Computed values

- LaBiRu2O6 (space group R32): MACE-MPA-0 (machine-learned potential) lowest optical phonon at the zone centre (negative if imaginary) -115.6 cm⁻¹
- D03 Fe3Ga: GGA-PBEsol net magnetic moment 1.5 μB/atom
- orthorhombic C4 Si3 Sn1 (space group Pmm2): PBE0 calculated smallest direct gap 2.795 eV
- rhombohedral Al1 B5 N6 (space group R32), (0001)-plane biaxial strain: +2%: GFN1-xTB (tight binding) hole mass (harmonic mean over directions) 1.421 m_e, energy relative to the unstrained cell 21.15 meV/atom, mean in-plane stress, positive in tension 15.96 GPa
- trigonal Al1 Ga2 N3 (space group P3m1): GW (G₀W₀@PBE) calculated band gap 3.8 eV; vs experimental value: Al1 Ga2 N3 (alloy, P63mc): band gap 4.09 eV (film, photoluminescence peak)
- orthorhombic In1 Mn3 Sb1 Ti3 (space group Amm2), (001) plane strained biaxially by +2.4%, remaining dimensions unchanged: GGA-PBEsol (remark: doubtful) mean distance to the nearest neighbour 2.540 Å, shortest distance from Ti to its first shell of neighbours 2.414 Å, longest distance from Ti to its first shell of neighbours 3.182 Å
- Ca4Ni6MoO16 (space group Fmm2): PBE+U net magnetic moment 0.0 μB/atom
- monoclinic Ge13 Si3 (space group Cm): HSE06@PBE calculated band gap 0.7 eV